cubic YB$_6$ (Pm-3m), neutral missing Y atom, 28-atom cell | WC | density of states within about 0.4 eV of the Fermi energy: 0.062 states/eV per atom
monoclinic YScO$_3$ (C2/m), neutral Y-on-Sc antisite defect, 30-atom cell | GGA-PBEsol | average outward relaxation of the first-neighbor shell around the defect: 0.085 Å | maximum atomic displacement in the host lattice: 0.171 Å
hexagonal MoP | GGA-PBE | density of states within about 0.4 eV of the Fermi energy: 0.405 states/eV per atom
trigonal SnGeSi (P3m1) | TPSS | density of states within about 0.4 eV of the Fermi energy: 0.046 states/eV per atom
trigonal PtSeTe (P-3m1), Fe dopant on a Pt site (next to 6 Te), 1 in 8 | DFT-LDA (remark: doubtful: it includes the strain energy of another functional's geometry) | substitution energy: 0.80 eV
trigonal Hf$_2$NbS$_2$Te$_4$ (P3m1), Sb dopant on a S site (next to 3 Hf), 1 in 8 | DFT-LDA | density of states within about 0.4 eV of the Fermi energy: 0.469 states/eV per atom
Pd (Fm-3m) | GGA-PBE | Hill-averaged Poisson ratio: 0.385 | longitudinal wave velocity of the polycrystalline aggregate: 4.416 km s⁻¹ | polycrystalline transverse sound velocity: 1.911 km s⁻¹ | θ$_D$^el: 258.9 K [expt.: Poisson's ratio = 0.39 (fcc, 298 K, annealed), longitudinal speed of sound = 4.68 km/s, transverse speed of sound = 1900 m/s (fcc), Debye temperature = 275 K (fcc, calorimetric, approximate)]
t-HfO$_2$(100) surface, 7.2 Å film | GGA-PBE | mean NN distance: 2.015 Å | extent of the slab's atomic coordinates along the surface normal: 5.662 Å | minimum nearest-neighbour distance: 2.002 Å
monoclinic GeSn$_2$N$_4$ (Pm), Al dopant on a Sn site (site 1 of 4), 25% Al | GGA-PBE | lattice parameter a: 8.384 Å | unit-cell parameter b: 3.280 Å | unit-cell parameter c: 8.410 Å | doped-site bond distance d$_{avg}$, averaged over the 4 nearest neighbours: 1.930 Å | lattice volume change on a per-atom basis: -4.575 %
Bi2Pd (I4/mmm), Sn substituting for Bi, under -1.2% of biaxial strain in the (001) plane, 1 in 18 | vdW-DF-C09 | density of states within about 0.4 eV of the Fermi energy: 0.374 states/eV per atom
monoclinic Al$_3$GaSbAs$_3$ (Pm) | r²SCAN | electron effective mass: 0.12 mₑ
monoclinic Ga$_4$BaSe$_7$ (Pc), S dopant on a Se site (site 7 of 7), 1 in 14 | PBE+D4 (remark: doubtful: it includes the strain energy of another functional's geometry) | substitution energy: -0.37 eV
orthorhombic VTiSi$_4$ (F222) | GGA-PBEsol | average volume per atom: 13.1 Å^3/atom
δ-WN (P-6m2), neutral N vacancy, 36-atom cell, W-rich | GGA-PBEsol | defect formation enthalpy ΔH$_f$: -0.56 eV
rhombohedral perovskite GaLaO$_3$ | GGA-PBEsol | average volume per atom: 11.7 Å^3/atom [expt.: volume = 11.91 Å³/atom (diffraction)]
orthorhombic ZrHfS$_2$O$_2$ (Cmmm) | SevenNet-0 (machine-learned potential) | Voigt–Reuss–Hill shear modulus: 49.62 GPa | E$_{VRH}$: 131.8 GPa | maximum phonon frequency at Γ (simulation cell): 606.5 cm-1 | Hill-averaged Poisson ratio: 0.328 | longitudinal wave velocity of the polycrystalline aggregate: 5.750 km s⁻¹ | polycrystalline transverse sound velocity: 2.908 km s⁻¹